First-principles data

TaZn3 in Pm-3m; vdW-DF3-opt2; volume 15 Å^3/atom
monoclinic barium bismuth oxide in C2/m, -1% equibiaxial strain in (001); SevenNet-l3i5 (machine-learned potential); volume 17 Å^3/atom; vs observed: unstrained BaBiO3 (C2/m): volume = 16.42 Å³/atom (diffraction)
ScIr2Ga in Fm-3m; PET-OMat-S (machine-learned potential); volume 15 Å^3/atom
Mg2STe in I-42d; r2SCAN0; volume 27 Å^3/atom